{"formula": "Mg3Si(BO3)2(CO3)2", "sg": "R-3", "xc": "r²SCAN+rVV10", "mean atomic volume [Å3/atom]": 8.6}
{"formula": "MgNbN2", "sg": "No. 141", "xc": "r²SCAN", "mean atomic volume [Å3/atom]": 10.2}
{"formula": "A15 Ti3Ir", "sg": "Pm-3n", "measured": "volume 15.71 Å³/atom (diffraction)", "xc": "r²SCAN", "mean atomic volume [Å3/atom]": 15.7}
{"formula": "GeSbSe3", "sg": "No. 148", "xc": "HSE06+D3", "mean atomic volume [Å3/atom]": 25.3}
{"formula": "GePO3N", "sg": "P1", "xc": "r²SCAN", "mean atomic volume [Å3/atom]": 14.1}
{"formula": "NaFe2Rh3O8", "sg": "P4332", "xc": "r²SCAN+U", "mean atomic volume [Å3/atom]": 11.0}
{"formula": "ZnGa3", "sg": "No. 221", "xc": "r²SCAN", "mean atomic volume [Å3/atom]": 16.9}
{"formula": "CaDyTiNbO4N2", "sg": "P21", "xc": "MS2", "mean atomic volume [Å3/atom]": 11.8}
{"formula": "PbPtO2", "sg": "No. 74", "xc": "r²SCAN+rVV10", "mean atomic volume [Å3/atom]": 15.1}
{"formula": "Zr8Tc", "sg": "No. 2", "case": "no spin", "xc": "r²SCAN", "mean atomic volume [Å3/atom]": 22.1}
{"formula": "Na2SnSCl2", "sg": "No. 44", "xc": "r²SCAN+rVV10", "mean atomic volume [Å3/atom]": 23.5}
{"formula": "Ge2Te3", "sg": "No. 148", "xc": "r²SCAN+rVV10", "mean atomic volume [Å3/atom]": 33.6}
{"formula": "CdZnInSbTe2", "sg": "No. 8", "xc": "r²SCAN+rVV10", "mean atomic volume [Å3/atom]": 32.5}
{"formula": "Na2TiSe3", "sg": "C2/m", "xc": "r²SCAN+rVV10", "mean atomic volume [Å3/atom]": 22.1}
{"formula": "Ga2Se5", "sg": "No. 5", "xc": "r²SCAN+rVV10", "mean atomic volume [Å3/atom]": 25.2}
{"formula": "TiRuGe", "sg": "No. 189", "xc": "r²SCAN", "mean atomic volume [Å3/atom]": 14.9}
{"formula": "Ti3AsSe2", "sg": "No. 187", "xc": "r²SCAN+rVV10", "mean atomic volume [Å3/atom]": 17.1}
{"formula": "trinickel phosphide", "sg": "No. 220", "case": "no spin", "measured": "Ni3P (I-4): volume 10.98 Å³/atom (diffraction)", "xc": "r²SCAN", "mean atomic volume [Å3/atom]": 11.3}
{"formula": "NaPb2LaSnSe5", "sg": "No. 8", "xc": "r²SCAN", "mean atomic volume [Å3/atom]": 28.8}
{"formula": "Mg3CdSe4", "sg": "No. 215", "xc": "r²SCAN+rVV10", "mean atomic volume [Å3/atom]": 26.6}
{"formula": "Hf6Fe15Ga8", "sg": "No. 225", "xc": "r²SCAN", "mean atomic volume [Å3/atom]": 14.1}
{"formula": "SrV2O4", "sg": "No. 14", "xc": "r²SCAN", "mean atomic volume [Å3/atom]": 11.2}
{"formula": "VClF2", "sg": "No. 12", "xc": "r²SCAN+U+rVV10", "mean atomic volume [Å3/atom]": 16.7}
{"formula": "HfGeSi", "sg": "No. 63", "xc": "r²SCAN", "mean atomic volume [Å3/atom]": 17.1}
{"formula": "Zn5BeSe4Br4", "sg": "No. 16", "xc": "HSE", "mean atomic volume [Å3/atom]": 27.7}
{"formula": "orthorhombic lanthanum chromium oxide", "measured": "volume 11.76 Å³/atom (293 K, diffraction)", "xc": "r²SCAN+U", "mean atomic volume [Å3/atom]": 11.8}
{"formula": "Bi3Rh3O11", "sg": "No. 201", "xc": "GGA-PBEsol", "mean atomic volume [Å3/atom]": 11.7}
{"formula": "U4PdGa12", "sg": "No. 229", "xc": "r²SCAN", "mean atomic volume [Å3/atom]": 18.8}
{"formula": "La2Si2As2P3H", "sg": "No. 4", "xc": "r²SCAN", "mean atomic volume [Å3/atom]": 21.4}
{"formula": "gadolinium gallium garnet (GGG)", "measured": "volume 11.87 Å³/atom (diffraction)", "xc": "r²SCAN", "mean atomic volume [Å3/atom]": 11.8}
{"formula": "Lu3HfN4", "sg": "No. 65", "xc": "r²SCAN", "mean atomic volume [Å3/atom]": 12.7}
{"formula": "TiGeO4", "sg": "I-4", "xc": "HSE", "mean atomic volume [Å3/atom]": 21.3}